Calculated properties

According to hybrid DFT (HSE06), a neutral Sn vacancy in Ca3Sn (P63/mmc) (24-atom cell) has an average DOS within approximately ±0.4 eV of the Fermi level of 0.523 states/eV per atom.
At the evGW@r2SCAN level, tetragonal MgZnS2 (P-4m2) (biaxially strained by +1.5% in the (001) plane) shows a calculated largest eigenvalue gap in the neighborhood of the Fermi level of 4.575 eV and a calculated HOMO-LUMO gap of 4.575 eV.
At the hybrid DFT (HSE06) level, a (001) film of Mg3PdIn (about 9 Å thick (on the ordered crystal's own axes), with Sn for the outermost In) (remark: doubtful) shows an average DOS within approximately ±0.2 eV of the Fermi level of 0.219 states/eV per atom.
In the lab, CaAu2Ge2 (I4/mmm) shows a volume of 20.08 Å³/atom (diffraction). According to PET-OMat-S (machine-learned potential), orthorhombic CaAu2Ge2 (Fmmm) has a mean atomic volume of 21.2 A^3/atom.
According to r2SCAN+rVV10, a (110)-oriented orthorhombic Au2GaSn2 surface (Cmc21) (8.1 Å slab) has a surface energy of 0.74 J/m2.
According to DFT (PBEsol), Sc at the Ti position (12-fold site) in rhombohedral TiW (R3) (on 1 of 16 sublattice sites) has an average DOS within approximately ±0.4 eV of the Fermi level of 1.053 states/eV per atom.
At the MS-PBEl level, monoclinic Ti2NiPd3Si2Ge2 (C2) shows an average DOS within approximately ±0.4 eV of the Fermi level of 0.574 states/eV per atom.
At the r2SCAN+D3(BJ)+SOC level, tetragonal IrRh4Al5 (P4/mmm) (remark: doubtful: it includes the strain energy of another functional's geometry) shows an enthalpy of formation of -1.15 eV per atom.
According to DFT (LDA), a neutral Sb-site vacancy in tetragonal Sc4BiSb2 (I-42d) (supercell size: 28 atoms) has an average DOS within approximately ±0.4 eV of the Fermi level of 1.108 states/eV per atom.
At the rev-vdW-DF2 level, NbV3S12 (P1) shows a net magnetization of 0.04 Bohr magnetons per atom.
At the DFT (r2SCAN) level, a neutral As-site vacancy (4-fold site) in trigonal AlB3P2As2 (P3m1) (supercell size: 32 atoms) shows a mean radial displacement of the defect's first coordination shell (positive outward) of -0.224 angstrom and a max. displacement of host atoms of 0.356 angstrom.
At the HSEsol level, a (11-20) thin film of Sc2SnN (~10 Å thick, indexed on the ordered crystal's axes, outermost Sc replaced by Y) shows a calculated E_gap of 0.00 eV.
According to hybrid DFT (HSE06), Sc3CoCu2 (Cmmm) (remark: doubtful: it includes the strain energy of another functional's geometry) has an enthalpy of formation of -0.30 eV per atom.
At the DFT (r2SCAN) level, Al at the Pt position (site 3 of 4) in tetragonal WPt9In2 (P4/mmm) (on 1 of 18 sublattice sites) shows an average DOS within approximately ±0.4 eV of the Fermi level of 0.516 states/eV per atom.
According to DFT (r2SCAN), a (110)-oriented tetragonal TiNi4Al5 surface (P4/mmm) (8.1 Å slab) has an E_vac − EF of 4.62 eV.
At the hybrid DFT (HSE06) level, monoclinic ZnCd2Hg4STe6 (Cm) shows a calculated E_gap of 0.61 eV.
At the SOGGA level, a (100)-oriented tetragonal CoPd3Ni4 surface (I4/mmm) (9.2 Å slab) shows an E_vac − EF of 4.94 eV.
At the HISS level, Nb2RuIr3 (P2/m) shows an average DOS within approximately ±0.4 eV of the Fermi level of 0.276 states/eV per atom.
At the SevenNet-0 (machine-learned potential) level, N at the O position in rhombohedral Sr2ScRuO6 (R-3) (on 1 of 18 sublattice sites) (remark: not the ground state) shows an energy of substitution of 3.71 eV.
According to DFT (PBEsol), tetragonal TiCoAgAl (P4mm) (remark: without LO-TO splitting) has an ω_max(Γ) of 316 cm⁻¹.
According to PET-OMAD-S (machine-learned potential), monoclinic Ba3Zn2Pb4 (C2/m) has a bulk modulus of 28 GPa.
According to DFT (r2SCAN), a (10-10)-oriented trigonal PtAgBi2 surface (P-3m1) (3.8 Å slab) has a surface energy of 0.46 J/m2.
At the DFT (LDA) level, a (110)-oriented tetragonal Sc3Co2Pd surface (P4/mmm) (6.7 Å slab) shows an E_vac − EF of 3.65 eV.
According to DFT (PBEsol), orthorhombic Ba2NiPtGe6 (Amm2) has an enthalpy of formation of -0.61 eV per atom.
According to hybrid DFT (HSE06), Cu at the Ir position (site 1 of 4) in tetragonal Sc2HfIr9 (P4/mmm) (on 1 of 18 sublattice sites) (remark: doubtful: it includes the strain energy of another functional's geometry) has an energy of substitution of 0.88 eV.
At the MACE-MPA-0 (machine-learned potential) level, S at the N position (3-fold site) in orthorhombic SrN6 (Fddd) (on 1 of 36 sublattice sites) (remark: doubtful: this method may have relaxed the cell to another structure than the given one) shows an energy of substitution of 1.26 eV.
Measurements on bulk ScCuO2 (3-layer polytype, R-3m) find an optical gap of 3.88 eV (powder, UV-vis absorption spectra). According to HISS, a (11-20)-oriented delafossite ScCuO2 surface (R-3m) (4.8 Å slab) has a calculated E_gap of 3.83 eV.
At the DFT (r2SCAN) level, a (001)-oriented tetragonal Au2Cu surface (I4/mmm) (5.7 Å slab) shows an average nearest-neighbor distance of 2.665 angstrom, a slab thickness between the outermost nuclei of 3.505 angstrom and a shortest interatomic distance d_min of 2.665 angstrom.
According to MS1, a neutral Sb-on-Pt antisite in Ca2Pt3Sb (R-3m) (24-atom cell) has an average DOS within approximately ±0.4 eV of the Fermi level of 0.384 states/eV per atom.
At the hybrid DFT (HSE06) level, N at the S position (site 3 of 3) in monoclinic CdZn3S3Te (Cm) (on 1 of 12 sublattice sites) shows an energy of substitution of 3.36 eV.
According to DFT (r2SCAN), a neutral In-on-Sb antisite in In2B2As3Sb (Cm) (48-atom cell) (remark: doubtful: the result may have an error that comes from the set-up or the analysis) has a mean radial displacement of the defect's first coordination shell (positive outward) of 0.106 angstrom.
Experimentally, Nb2O5 (phase not stated) has an electron affinity of 4.25 eV. According to HSE03, a (010)-oriented R-Nb2O5 surface (C2/m) (3.8 Å slab) has an electron affinity (EA) of 3.58 eV.